Calculated properties

Compound; Symmetry; Case; Theory; Remark; Result; expt.
As3Ga4N; P-43m; -; PBE+D3(BJ); doubtful; density of states within about 0.4 eV of the Fermi energy 0.098 states/eV per atom; -
ordered PtTe0.5S0.5Se; -; nanosheet; RPBE; doubtful: it includes the strain energy of another functional's geometry; mixing enthalpy ΔH_mix with respect to PtSSe and PtTeSe in the same 2D structure -8.027 meV atom⁻¹; -
InO3Ti; R3c; -; DFT-PBE; -; atomic volume 12.0 Å3/atom; -
AlN3Sc2; Immm; -; DFT (LDA); -; computed minimum direct band gap 1.509 eV; -
ZnSiN2; P3m1; (11-20) surface, 7.6 Å film; HSE06@PBE; -; CBM depth below vacuum 3.69 eV; -
ordered HfSe0.5S1.5; -; nanosheet; vdW-DF-cx; -; IP 6.15 eV; -
Sn2WMoS8; Pmm2; Ga substituting for Sn (site 1 of 2), 1 in 4; rVV10; -; density of states within about 0.4 eV of the Fermi energy 0.381 states/eV per atom; -
L21 MnNi2Sb; -; -; r²SCAN+rVV10; -; net magnetic moment μ 1.05 Bohr magnetons per atom; saturation moment per atom = 0.88 μB (L2_1)
ordered W0.25Mo0.75S2; Pm; -; PBE+D3(BJ); -; atomic volume 17.2 Å3/atom; -
CoPtPdNi; Pmmm; Al substituting for Ni, 25% Al; DFT-PBE; -; "density of states within about 0.4 eV of the Fermi energy 1.293 states/eV per atom; spin polarization P close to the Fermi level -66.67 %; net spin magnetization integrated over the cell 12.2 μ_B; largest atomic spin magnetic moment 1.974 μ_B"; -
ordered In0.25Ga0.75N; P3m1; C substitutional on N (site 3 of 4), with 25% carbon; DFT-PBEsol; doubtful; "net spin magnetization integrated over the cell 0.190 μ_B; largest atomic spin magnetic moment 0.075 μ_B"; -
Be3Cd3S5Se; P3m1; neutral missing Cd atom (site 2 of 3), supercell of 36 atoms; DFT-PBEsol; doubtful: the moment doesn't fit the electron count, so bands are partly filled on this k-mesh; "net spin magnetization integrated over the cell 0.753 μ_B; largest atomic spin magnetic moment 0.151 μ_B"; -
AuLaO2(11-20) surface; R-3m; thickness t = 3.9 Å; HSE03; -; computed E_g 4.00 eV; -
ordered In0.5Ga0.5Se0.5Te0.5; R3m; -; DFT (LDA); -; atomic volume 28.5 Å3/atom; -
Li2Fe2PAs; P4mm; -; rSCAN; -; density of states within about 0.4 eV of the Fermi energy 0.511 states/eV per atom; -
AlGaO3; P1; neutral Al antisite on the Ga site (6-fold site), supercell of 30 atoms; HSE06@PBE; -; "computed largest spacing between adjacent energy levels near the Fermi level 5.138 eV; computed electronic gap between occupied and empty levels 5.138 eV"; AlGaO3 (alloy, R-3c): band gap = 6.45 eV (film, XPS energy-loss onset)
ordered Hf0.5Zr0.5GeO4; I-4; neutral missing Ge atom (site 1 of 2), supercell of 24 atoms; DFT-PBE; -; "mean radial displacement of the defect's first coordination shell (positive outward) 0.185 angstrom; maximum host-atom displacement 0.200 angstrom"; -
HfN3Zr2(001) surface; I4/mmm; thickness t = 6.9 Å; SevenNet-l3i5 (machine-learned potential); -; surface energy 1.26 J m⁻²; -
ordered In0.5Al0.5Bi(11-20) surface; R-3m; thickness t = 4.3 Å; DFT-PBE; -; CBM depth below vacuum 4.15 eV; -
chalcopyrite AgInS2; I-42d; (110) surface, 4.1 Å film; PBEsol+D3(BJ); -; CBM depth below vacuum 4.15 eV; -
t-zirconium oxide(100) surface; -; thickness t = 10.8 Å; DFT (LDA); -; CBM depth below vacuum 3.00 eV; ZrO2 (phase not stated): electron affinity = 2.07 eV
ordered Ta0.5Nb0.5Sb(010) surface; Imm2; thickness t = 5.6 Å; PET-OMAD-S (machine-learned potential); -; surface energy 1.76 J m⁻²; -
ordered Ga0.75Al0.25As; Cm; -; PBE0@PBE; -; "computed largest spacing between adjacent energy levels near the Fermi level 1.744 eV; computed electronic gap between occupied and empty levels 1.744 eV"; Ga0.75Al0.25As (alloy, F-43m): band gap = 1.81 eV (film, 300 K, direct, reflectivity)
Bi5SbSeTe5; P3m1; neutral missing Bi atom (site 1 of 5), supercell of 36 atoms; PBE+D3(BJ); -; "mean radial displacement of the defect's first coordination shell (positive outward) -0.087 angstrom; maximum host-atom displacement 0.209 angstrom"; -
MgNi2Sn(110) surface; Fm-3m; thickness t = 8.6 Å; PBE+rVV10L; doubtful: it includes the strain energy of another functional's geometry; surface energy 1.21 J m⁻²; -
GeSi5; Cm; neutral O in an interstitial position, 36-atom simulation cell, Ge-rich chemical potentials; MACE-MPA-0 (machine-learned potential); -; E_f -3.32 eV; -
Al2As3In(010) surface; Imm2; thickness t = 18.7 Å; DFT-PBE; -; computed minimum direct band gap 1.111 eV; -
C2HfNb; P4/mmm; -; DFT (LDA); -; computed E_g 0.00 eV; -
Al6Co; Immm; -; DFT-PBE; -; bulk elastic modulus 100 GPa; -
ullmannite (nickel antimonide sulfide); -; neutral missing S atom, supercell size: 24 atoms, reference: pure elements; DFT (r2SCAN); -; E_f 2.03 eV; -
scheelite-type PbWO4; I41/a; (001) surface, 11.9 Å film; DFT-PBEsol; -; CBM depth below vacuum 4.17 eV; -
TiO2-II; Pbcn; -; Buckingham (force field); -; atomic volume 10.0 Å3/atom; TiO2 (P42/mnm): volume = 10.39 Å³/atom (300 K, diffraction)